Simulation summary

1. monoclinic Sr₂RuSnO₆ (C2/m, #12), under uniaxial strain of +1% in the [100] direction: DFT (PBEsol) net magnetization 0.20 μ_B/atom
2. Ni4TiGeO8 (F-43m), +2.25% biaxial strain in the (111) plane, other dimensions held: DFT (PBEsol) net magnetization 0.57 μ_B/atom
3. tetragonal TiVO₄ (I-4m2, #119), +2% (110) biaxial strain: DFT (PBEsol) net magnetization 0.16 μ_B/atom
4. orthorhombic MnAl₂F₉ (Cmcm, #63): PBE+U net magnetization 0.33 μ_B/atom
5. orthorhombic Mn₂CoNi (Pmmm, #47), +2% (001) biaxial strain: DFT-LDA net magnetization 0.00 μ_B/atom
6. tetragonal TaVCN (P4/mmm, #123): revPBE net magnetization 0.18 μ_B/atom
7. trigonal MnZnO₂ (P3m1, #156), under uniaxial strain of -0.8% in the [1-100] direction: DFT (PBEsol) (remark: not the ground state) net magnetization 1.24 μ_B/atom
8. tetragonal Fe₆PtNi (P4/mmm, #123), -2% (001) biaxial strain: DFT (PBEsol) net magnetization 2.09 μ_B/atom
9. Fe5CdO8 (F-43m), at 6 GPa: DFT-LDA net magnetization 0.90 μ_B/atom
10. double perovskite LiLa₂RuO₆, under uniaxial strain of -0.75% in the [010] direction: DFT (PBE) (remark: not the ground state) net magnetization 0.30 μ_B/atom
11. monoclinic SrCrGeO₅ (C2/c, #15): PBE+U net magnetization 0.25 μ_B/atom
12. trigonal CoZnO₂ (P3m1, #156): DFT (PBE) net magnetization 0.73 μ_B/atom
13. Cr3PtN (Pm-3m), spins ferromagnetic: DFT (PBE) net magnetization 0.28 μ_B/atom
14. tetragonal Fe₄Pd (I4/mmm, #139), constrained to the Fe₄Ni lattice: DFT (PBEsol) net magnetization 1.98 μ_B/atom
15. trigonal LiCrAsCl (P3m1, #156): TPSS net magnetization 0.75 μ_B/atom
16. trigonal MnVAsSb (P3m1, #156): r2SCAN meta-GGA net magnetization 1.12 μ_B/atom
17. tetragonal CuNdO₂ (I4₁/amd, #141): PBE+D3(BJ)+U net magnetization 0.74 μ_B/atom
18. Ca2CoGaO5 (Ima2): r2SCAN meta-GGA net magnetization 0.00 μ_B/atom
19. tetragonal Ru₂PtCuAl₂ (P-4m2, #115): SCAN net magnetization 0.34 μ_B/atom
20. orthorhombic WVO₄ (Pmn2₁, #31), (010) in-plane biaxial strain of +3%, no out-of-plane cell relaxation: rSCAN net magnetization 0.35 μ_B/atom
21. orthorhombic Mn₂PtPd (Pmmm, #47), +3.6% strain along the [100] axis, no transverse cell relaxation: DFT (PBEsol) net magnetization 0.00 μ_B/atom
22. cubic V₂W₃C (P4₁32, #213): DFT (PBE) net magnetization 0.00 μ_B/atom
23. rhombohedral CdMnS₂ (R3m, #160): DFT (PBEsol) (remark: not the ground state) net magnetization 1.25 μ_B/atom
24. trigonal Co₃Cu₂ (P-3m1, #164), under uniaxial strain of +2.4% in the [0001] direction: BLYP net magnetization 0.92 μ_B/atom
25. Cu3Au-type MnPt₃, at 6 GPa: DFT (PBE) net magnetization 1.06 μ_B/atom [experimental value: MnPt3 (Pm-3m): net moment = 1.01 μB/atom (give or take 0.08, on a bulk sample)]
26. monoclinic Co₆PdNi (Pm, #6): DFT (PBE) net magnetization 1.37 μ_B/atom
27. trigonal CrTaNb₄N₆ (P3m1, #156): DFT (PBEsol) net magnetization 0.04 μ_B/atom
28. hexagonal CoPd (P-6m2, #187): DFT (PBEsol) net magnetization 1.12 μ_B/atom [experimental value: CoPd (phase not stated): saturation moment per atom = 1.16 μB]
29. rhombohedral Zr₂V₃N₅ (R-3m, #166), constrained to the Zr₂Nb₃N₅ lattice: DFT (PBEsol) (remark: doubtful) net magnetization 0.12 μ_B/atom
30. cubic Co₃In₄Ga₃ (Im-3m, #229): DFT (PBE) net magnetization 0.07 μ_B/atom
31. hexagonal Li₂Co₃NbO₈ (P6₃mc, #186): r2SCAN meta-GGA net magnetization 0.00 μ_B/atom
32. rhombohedral ZnMnSe₂ (R3m, #160): DFT (PBE) net magnetization 1.25 μ_B/atom